Calculated properties

We ran vdW-DF3-opt2 on β-NaFeO2-type LiInS2 and found that its a is 6.912 Å, its b lattice parameter is 8.036 Å and its unit cell dimension c is 6.518 Å. When it is measured, a = 6.887, b = 8.05, c = 6.474 Å (diffraction, on the paper's own axes).
We ran HSE on Th7Rh3 (P6_3mc) and found that its a is 9.997 Å and its unit cell dimension c is 6.298 Å. When it is measured, a = 10.031, c = 6.287 Å (D102).